Calculated properties

Calculations on CoPt2NiSi4 in Pm with GGA-PBEsol yield an a-axis length of 5.305 Å, a lattice parameter b of 3.409 Å, a lattice constant c of 5.832 Å, a mass density of 9.762 g/cc, a mean nearest-neighbour (NN) spacing of 2.306 Å and a β (conventional cell) of 90.14 °. Calculations on CsGdHgSe3 in Cmcm with PBE+U yield an a-axis length of 4.346 Å, a lattice parameter b of 16.38 Å and a lattice constant c of 11.25 Å. In experiments on it, a = 4.238, b = 15.73, c = 11.011 Å (153 K, diffraction, on the paper's own axes). With r²SCAN, we obtain for ordered InP0.5As0.5 in Pmn21 an a-axis length of 4.248 Å, a lattice parameter b of 8.502 Å, a lattice constant c of 5.996 Å, a mass density of 5.146 g/cc and a mean nearest-neighbour (NN) spacing of 2.578 Å. With GGA-PBEsol, we obtain for In2BAsBi2 in P3m1 (at 2 GPa) an a-axis length of 4.185 Å, a lattice constant c of 10.85 Å, a mass density of 7.398 g/cc, a mean nearest-neighbour (NN) spacing of 2.472 Å and an average distance from the B site to its 4 nearest neighbors of 2.399 Å. Calculations on Gd4PdPt15 in P4/mmm with PBE+U yield an a-axis length of 4.116 Å and a lattice constant c of 20.56 Å. With GGA-PBE, we obtain for AlB7N8 in Cm (+2% biaxial strain in the (001) plane) an a-axis length of 11.77 Å, a lattice parameter b of 2.681 Å, a lattice constant c of 8.783 Å, a mass density of 3.318 g/cc, a mean nearest-neighbour (NN) spacing of 1.584 Å and a shortest Al nearest-neighbour distance of 1.791 Å. Calculations on CNb3Ni2Ta in Fd-3m with GGA-PBE yield an a-axis length of 11.72 Å. With GGA-PBE, we obtain for GeO6SnZn2 in R3 ((0001) biaxial strain, ε = +0.75%) an a-axis length of 5.254 Å, a lattice constant c of 13.68 Å, a mass density of 6.371 g/cc, a mean nearest-neighbour (NN) spacing of 1.972 Å, a shortest Zn nearest-neighbour distance of 2.009 Å and a longest Zn–neighbour distance in the first coordination sphere of 2.028 Å. With r²SCAN, we obtain for COSc2 in R-3m ((0001) biaxial strain, ε = +1.6%) an a-axis length of 3.295 Å, a lattice constant c of 15.77 Å, a mass density of 3.962 g/cc, a mean nearest-neighbour (NN) spacing of 2.296 Å, a shortest O nearest-neighbour distance of 2.345 Å and a longest O–neighbour distance in the first coordination sphere of 2.345 Å. With GGA-PBE, we obtain for tetragonal diiron arsenide ((001) biaxial strain, ε = -0.75%) an a-axis length of 3.643 Å, a lattice constant c of 5.819 Å, a mass density of 8.027 g/cc, a mean nearest-neighbour (NN) spacing of 2.401 Å, a shortest As nearest-neighbour distance of 2.392 Å and a longest As–neighbour distance in the first coordination sphere of 2.593 Å. When unstrained Fe2As (Cu2Sb type, P4/nmm) is measured, a = 3.627, c = 5.973 Å. Calculations on Co7GeSi in P3m1 with GGA-PBE yield an a-axis length of 3.972 Å, a lattice constant c of 7.343 Å, a mass density of 8.493 g/cc and a mean nearest-neighbour (NN) spacing of 2.370 Å. With GGA-PBEsol, we obtain for erbium niobate (ErNbO4) in I-4m2 ((001) biaxial strain, ε = -1%) an a-axis length of 3.953 Å, a lattice constant c of 10.96 Å, a mass density of 6.290 g/cc, a mean nearest-neighbour (NN) spacing of 2.001 Å, a shortest Nb nearest-neighbour distance of 1.963 Å and a longest Nb–neighbour distance in the first coordination sphere of 1.999 Å. With GGA-PBEsol, we obtain for ε-FeSi-type nickel monosilicide an a-axis length of 4.469 Å, a mass density of 6.457 g/cc, a mean nearest-neighbour (NN) spacing of 2.342 Å, a shortest Ni nearest-neighbour distance of 2.342 Å and a longest Ni–neighbour distance in the first coordination sphere of 2.421 Å. In experiments on NiSi (orthorhombic, Pnma), the density is 5.92 g/cm³ (theoretical density). Calculations on anti-K2NiF4-type OP2Sr4 with GGA-PBE yield an a-axis length of 4.824 Å, a lattice constant c of 16.03 Å, a mass density of 3.813 g/cc, a mean nearest-neighbour (NN) spacing of 2.705 Å, a shortest P nearest-neighbour distance of 3.029 Å and a longest P–neighbour distance in the first coordination sphere of 3.473 Å. In experiments on OP2Sr4 (I4/mmm), a = 4.794 Å. With GGA-PBE, we obtain for a nanosheet of cadmium bromide (CdBr2) an a-axis length of 4.058 Å, a mean nearest-neighbour (NN) spacing of 2.819 Å, a thickness t measured between outermost atomic centres of 3.134 Å, a shortest Br nearest-neighbour distance of 2.819 Å and a longest Br–neighbour distance in the first coordination sphere of 2.819 Å. Calculations on perovskite strontium ferrate(IV) (magnetic ordering: ferromagnetic) with GGA-PBEsol yield an a-axis length of 3.795 Å, a mass density of 5.816 g/cc and a mean nearest-neighbour (NN) spacing of 2.055 Å. When SrFeO3 (perovskite, Pm-3m) is measured, a = 3.87 Å (cubic or pseudocubic perovskite cell; oxygen content given as 3-x) and the density is 5.488 g/cm³ (from unit-cell volume). With r²SCAN, we obtain for HfN8TiZr6 in P2/m (uniaxial [010] strain of -1.5%) an a-axis length of 5.579 Å, a lattice parameter b of 3.159 Å, a lattice constant c of 10.72 Å, a mass density of 7.909 g/cc, a mean nearest-neighbour (NN) spacing of 2.247 Å and a shortest N nearest-neighbour distance of 2.200 Å. With rVV10, we obtain for C3Ge2 in R3m an a-axis length of 2.923 Å, a lattice constant c of 47.38 Å, a mass density of 5.152 g/cc, a mean nearest-neighbour (NN) spacing of 1.804 Å, a shortest Ge nearest-neighbour distance of 1.875 Å and a longest Ge–neighbour distance in the first coordination sphere of 2.556 Å. Calculations on ordered Sc0.75Al0.25N in R-3m with GGA-PBE yield an a-axis length of 3.125 Å, a lattice constant c of 30.45 Å, a mass density of 4.215 g/cc and a mean nearest-neighbour (NN) spacing of 2.194 Å. Calculations on ThAu in Cmcm (+3% biaxial strain in the (001) plane) with r²SCAN yield an a-axis length of 3.967 Å, a lattice parameter b of 12.17 Å, a lattice constant c of 4.415 Å, a mass density of 13.37 g/cc, a mean nearest-neighbour (NN) spacing of 2.995 Å and a shortest Au nearest-neighbour distance of 2.893 Å. With GGA-PBE, we obtain for ordered AlP0.75As0.25 in R3m (uniaxial [1-100] strain of -2%) an a-axis length of 3.880 Å, a lattice constant c of 38.66 Å, a mass density of 2.690 g/cc, a mean nearest-neighbour (NN) spacing of 2.385 Å, a shortest P nearest-neighbour distance of 2.379 Å and a longest P–neighbour distance in the first coordination sphere of 2.394 Å. Calculations on Cs2I6PbSn in P4/m ((001) biaxial strain, ε = -2.4%) with GGA-PBEsol yield an a-axis length of 8.354 Å, a lattice constant c of 6.392 Å, a mass density of 5.037 g/cc, a mean nearest-neighbour (NN) spacing of 3.238 Å, a shortest Cs nearest-neighbour distance of 3.816 Å and a longest Cs–neighbour distance in the first coordination sphere of 4.177 Å. With PBE+D3(BJ), we obtain for lithium tellurite (Li2TeO3) in C2/c ((001) biaxial strain, ε = -3.6%) an a-axis length of 4.821 Å, a lattice parameter b of 9.199 Å, a lattice constant c of 13.45 Å, a mass density of 4.237 g/cc, a mean nearest-neighbour (NN) spacing of 1.874 Å and a shortest Li nearest-neighbour distance of 1.869 Å. With GGA-PBEsol, we obtain for AlIn2N3 in P3m1 an a-axis length of 3.377 Å, a lattice constant c of 8.366 Å, a mass density of 6.003 g/cc and a mean nearest-neighbour (NN) spacing of 2.017 Å.